Computed values

GeBi2Te4 (I-4m2) by GFN1-xTB (tight binding) (remark: without LO-TO splitting) => highest Γ-point phonon frequency 148 cm-1 [lab value: GeBi2Te4 (R-3m): highest zone-centre phonon 152 cm⁻¹ (single crystal, 300 K, Raman scattering)]
Zn3GaAlO6 (R3m) by SevenNet-0 (machine-learned potential) (remark: without LO-TO splitting) => highest Γ-point phonon frequency 662 cm-1
Si2CGe (I-42d), +2% biaxial strain in the (001) plane by DFT (PBEsol) (remark: without LO-TO splitting) => highest Γ-point phonon frequency 685 cm-1
K2GeWF12 (Cmmm) by PET-MAD-S 1.6 (machine-learned potential) (remark: without LO-TO splitting) => highest Γ-point phonon frequency 772 cm-1